TmNi4In (F-43m): calculated and measured properties

Volume: calculated: PBEsol 13.7 Å³/atom; r²SCAN 13.89 Å³/atom; PBE 14.4 Å³/atom | expt.: 14.25 Å³/atom (diffraction)
Lattice constant a: calculated: PBEsol 6.917 Å | expt.: 6.994 Å (diffraction); 7.008 Å (polycrystal, powder X-ray diffraction); 6.993 Å (MgCu4Sn type)